DFT results

* CuAu-ordered Ga0.5Al0.5N: GGA-PBEsol theoretical VBM–CBM gap 2.69 eV
* marcasite-type RuAs2 (Pnnm): GGA-PBEsol theoretical VBM–CBM gap 0.43 eV; vs lab value: band gap 0.8 eV (powder, 300 K, optical reflectance)